First-principles data

Sc2SnTe4 (space group I-4m2, tetragonal), external pressure of 4 GPa; DFT (PBE); length of lattice vector a: 5.906 Å; cell parameter along the c axis: 11.69 Å; calculated density: 5.858 g/cc; average nearest-neighbor distance: 2.878 Å; average Sc-site bond length (6 nearest neighbors): 2.924 Å
L10-ordered iron platinum, (001) in-plane biaxial strain of -0.5%; DFT-LDA; length of lattice vector a: 2.647 Å; cell parameter along the c axis: 3.709 Å; calculated density: 16.04 g/cc; average nearest-neighbor distance: 2.635 Å; minimum first-shell distance around Fe: 2.635 Å; maximum distance from Fe to its first-shell neighbors: 2.647 Å [experiment: unstrained FePt (P4/mmm): a = 2.722, c = 3.7 Å (diffraction); unstrained FePt (tetraferroplatinum, P4/mmm): density 15.07 g/cm³]
epsilon-tantalum nitride (space group P-62m, hexagonal); DFT (PBEsol); length of lattice vector a: 5.181 Å; cell parameter along the c axis: 2.894 Å; calculated density: 14.44 g/cc; average nearest-neighbor distance: 2.077 Å [experiment: a = 5.191, c = 2.906 Å (ε, hexagonal), density 13.8 g/cm³ (ε, hexagonal)]
HgCd2F6 (space group P-3m1, trigonal); r2SCAN meta-GGA; length of lattice vector a: 3.857 Å; cell parameter along the c axis: 9.464 Å; calculated density: 7.348 g/cc; average nearest-neighbor distance: 2.338 Å; minimum first-shell distance around Cd: 2.321 Å; maximum distance from Cd to its first-shell neighbors: 2.354 Å